Calculated properties

Within PET-OMat-S (machine-learned potential), Mn1 W1 (Pm-3m) (remark: not the ground state) is found to have a volume of 13.5 Å3/atom.

Within MACE-MPA-0 (machine-learned potential), ZrGe3O8 (C2/m) is found to have a volume of 10.6 Å3/atom.

Mo1 S1 Se3 W1 (Cm) was studied in PET-OMat-S+D3(BJ) (machine-learned potential), where its volume equals 19.2 Å3/atom.

Within PET-OMat-S (machine-learned potential), AuGa8Sb (C222) is found to have a volume of 20.8 Å3/atom.

Experimentally, Ag1 Cs1 O1 (I4/mmm) has a volume of 26.96 Å³/atom (diffraction). Ag1 Cs1 O1 (I4/mmm) (started as I4/mmm) was studied in DFT-PBEsol, where its volume equals 26.3 Å3/atom.

Experiment gives Al1 O3 Y1 (P63/mmc) a volume of 12.34 Å³/atom (diffraction). Al1 O3 Y1 (R-3c) was studied in SevenNet-0 (machine-learned potential), where its volume equals 10.4 Å3/atom.

Bi1 Ge1 S4 Sb1 (I-4m2) was studied in SevenNet-0 (machine-learned potential), where its volume equals 24.6 Å3/atom.

Ge3 Sn1 (R3m) was studied in MACE-MPA-0 (machine-learned potential), where its volume equals 26.2 Å3/atom.